{"formula": "Lu2InSbO6", "sg": "R3", "xc": "PBE", "cell volume per atom [Å³ per atom]": 14}
{"formula": "α-quartz silica", "sg": "P3_121, no. 152", "xc": "PBEsol", "cell volume per atom [Å³ per atom]": 13, "observed": "volume 12.56 Å³/atom (diffraction)"}
{"formula": "indium monosulfide", "sg": "R3m, no. 160", "xc": "PET-MAD-S 1.6+D3(BJ) (machine-learned potential)", "cell volume per atom [Å³ per atom]": 26, "observed": "InS (Pnnm): volume 23.29 Å³/atom (diffraction)"}
{"formula": "Ba4Hf2O12SnZr", "sg": "I4/mmm, no. 139", "xc": "SevenNet-l3i5 (machine-learned potential)", "cell volume per atom [Å³ per atom]": 15}
{"formula": "Al3InSb4", "sg": "P-43m", "xc": "MACE-MPA-0 (machine-learned potential)", "cell volume per atom [Å³ per atom]": 31}
{"formula": "SnGeSi6", "sg": "Cm", "xc": "LDA", "cell volume per atom [Å³ per atom]": 21}
{"formula": "Fe2NiO12PtSr4", "sg": "I4/mmm, no. 139", "xc": "PBE", "cell volume per atom [Å³ per atom]": 12}
{"formula": "alpha-BiLi", "xc": "PBEsol", "cell volume per atom [Å³ per atom]": 23}
{"formula": "cubic CsPbCl3", "sg": "Pm-3m", "xc": "PBEsol", "cell volume per atom [Å³ per atom]": 35, "observed": "volume 35.22 Å³/atom (diffraction)"}
{"formula": "Co4Ge2HfSi2Zr", "sg": "Amm2, no. 38", "xc": "PBEsol", "cell volume per atom [Å³ per atom]": 14}
{"formula": "GeMg2O6Si", "sg": "R3, no. 146", "xc": "rigid-ion Morse (force field)", "cell volume per atom [Å³ per atom]": 10}
{"formula": "Se4VZr", "sg": "Pc, no. 7", "xc": "MACE-MPA-0 (machine-learned potential)", "cell volume per atom [Å³ per atom]": 22}
{"formula": "BeFeNiSi", "sg": "F-43m, no. 216", "xc": "PET-OMat-S (machine-learned potential)", "cell volume per atom [Å³ per atom]": 10}
{"formula": "Ga2O3", "sg": "R3m", "xc": "MACE-MPA-0+D3(BJ) (machine-learned potential)", "cell volume per atom [Å³ per atom]": 10, "observed": "Ga2O3 (C2/m): volume 10.44 Å³/atom (273 K, diffraction)"}
{"formula": "wurtzite zinc sulfide", "sg": "P6_3mc, no. 186", "xc": "PET-OMAD-S+D3(BJ) (machine-learned potential)", "cell volume per atom [Å³ per atom]": 19, "observed": "volume 19.81 Å³/atom (diffraction)"}
{"formula": "CdMgSe2", "sg": "Pmc2_1, no. 26", "xc": "PET-OMat-S (machine-learned potential)", "cell volume per atom [Å³ per atom]": 28}
{"formula": "potassium hydrosulfide", "sg": "P2_1/m, no. 11", "xc": "PBEsol", "cell volume per atom [Å³ per atom]": 22}
{"formula": "Cd8S3Se4Te", "sg": "R3m, no. 160", "xc": "PBEsol", "cell volume per atom [Å³ per atom]": 28}
{"formula": "CoSBr", "sg": "Pmmn", "xc": "rev-vdW-DF2", "cell volume per atom [Å³ per atom]": 19}
{"formula": "Al3InN4", "sg": "Pm-3m, no. 221", "xc": "r2SCAN", "cell volume per atom [Å³ per atom]": 10}
{"formula": "CGeSi10Sn4", "sg": "Pm, no. 6", "xc": "PET-OMAD-S (machine-learned potential)", "cell volume per atom [Å³ per atom]": 22}
{"formula": "TiS2", "sg": "P-3m1", "xc": "r²SCAN+rVV10", "cell volume per atom [Å³ per atom]": 19, "observed": "volume 19.14 Å³/atom (diffraction)"}
{"formula": "Al5AsP4", "sg": "R3m, no. 160", "xc": "SevenNet-l3i5 (machine-learned potential)", "cell volume per atom [Å³ per atom]": 21}
{"formula": "Ga2SeTe", "sg": "P-3m1, no. 164", "xc": "PBE+D3(BJ)", "cell volume per atom [Å³ per atom]": 27}
{"formula": "L12 Ir3Sc", "xc": "PBEsol", "cell volume per atom [Å³ per atom]": 15}
{"formula": "Al3As2P", "sg": "P3m1, no. 156", "xc": "r2SCAN", "cell volume per atom [Å³ per atom]": 22}
{"formula": "PtPdRu2Ni2Si3", "sg": "Amm2", "xc": "MACE-MPA-0 (machine-learned potential)", "cell volume per atom [Å³ per atom]": 13}
{"formula": "Al4GaSb5", "sg": "Imm2, no. 44", "xc": "PET-OMAD-S+D3(BJ) (machine-learned potential)", "cell volume per atom [Å³ per atom]": 28}
{"formula": "CdO2Zn", "sg": "Cmmm, no. 65", "xc": "SevenNet-l3i5 (machine-learned potential)", "cell volume per atom [Å³ per atom]": 15}
{"formula": "Cs2RbI3", "sg": "I4/mmm", "xc": "PBEsol", "cell volume per atom [Å³ per atom]": 54}
{"formula": "InAlP2", "sg": "Cm", "xc": "PET-OMat-S+D3(BJ) (machine-learned potential)", "cell volume per atom [Å³ per atom]": 23}
{"formula": "Sr2Pd3Pt", "sg": "R-3m", "xc": "PBEsol", "cell volume per atom [Å³ per atom]": 20}